Within HSE06, Pd₂Ga intermetallic (C2/m) is found to have a cell volume per atom of 14.8 Å^3/atom. Measurements on Pd2Ga (Pnma) find a volume of 14.43 Å³/atom (295 K, diffraction).

Within SevenNet-0 (machine-learned potential), FePt₃Ni₂ intermetallic (Cmmm) is found to have a Hill shear modulus of 71.68 GPa, a Hill-averaged Young's modulus of 193.2 GPa, a ν_VRH of 0.348, a v_L (polycrystal) of 4.436 km s⁻¹, a v_t (polycrystal) of 2.144 km s⁻¹ and a Debye characteristic temperature from elastic data of 301.6 K.

Within PET-MAD-S 1.6 (machine-learned potential), Ga₈PAs₄Sb₃ (R3m) (remark: without LO-TO splitting) is found to have a highest-frequency Γ mode without LO–TO splitting of 361 1/cm.

the yttrium aluminum silicide Y₂Al₃Si₂ (C2/m) was studied in LDA, where its cell volume per atom equals 18.1 Å^3/atom. In experiments on it, the volume is 19.11 Å³/atom (293 K, diffraction).

NbAg₇ intermetallic (Fm-3m) was studied in r²SCAN (remark: doubtful: the cells may be in different spin or electronic states, so their differences needn't come from the stated change), where its bulk modulus B_0 equals 111 GPa.

Within TASK, ordered Ba₀.₂₅Sr₀.₇₅O₂ (Pmm2) (shear strain of +2.25% between the [001] and [100] directions) is found to have a calculated E_g of 4.01 eV.

CoNiAgCu (Pmm2) (-1% uniaxial strain along [001]) was studied in PBEsol, where its orbital moment of the most magnetic element equals 0.122 μ_B, its strain energy per atom equals 0.710 meV/atom and its stress along the uniaxial loading direction (positive for tension) equals -1.649 GPa.

Within r²SCAN, the vanadium ruthenium tungsten nitride VRu₂WN₄ (P3m1) is found to have a D(E) averaged from about 0.2 eV below to about 0.2 eV above E_F of 0.683 states/eV per atom.

Within r²SCAN, half-Heusler ErPdSb is found to have a cell volume per atom of 23.4 Å^3/atom.

Au₈Zn₂In intermetallic (C2/m) was studied in r2SCAN+SOC (remark: doubtful: it includes the strain energy of another functional's geometry), where its formation energy equals -0.15 eV/atom.

the aluminum tungsten oxide Al₂W₂O₇ (C2/m) (at p = 2.5 GPa) was studied in HSE03 (remark: doubtful: the cell's symmetry or starting geometry may have kept it from a lower structure), where its D(E) averaged from about 0.4 eV below to about 0.4 eV above E_F equals 0.153 states/eV per atom.

Within r²SCAN, MnNi₂In₃ intermetallic (P4/mmm) is found to have a magnetization M of 0.00 μB per atom.

Within HSE06, cubic perovskite barium zirconate is found to have a calculated smallest direct gap of 4.984 eV. Measurements on it find a smallest direct gap of 4.89 eV (cubic perovskite, UV-visible transmittance).

Within HSE06, the mercury tin zinc oxide HgSn₂Zn₃O₆ (P4mm) (remark: doubtful: it includes the strain energy of another functional's geometry) is found to have a formation energy of -0.87 eV/atom.

HfPd₇ intermetallic (Fm-3m) (at p = 3 GPa) was studied in SevenNet-l3i5 (machine-learned potential), where its Hill shear modulus equals 62.50 GPa, its Hill-averaged Young's modulus equals 170.0 GPa, its elastic stiffness c11 equals 251.6 GPa, its elastic stiffness c12 equals 178.2 GPa, its elastic stiffness c44 equals 89.29 GPa and its ν_VRH equals 0.360.

Sn3Ge2Si7 (P3m1) was studied in HISS+SOC, where its calculated smallest direct gap equals 0.884 eV.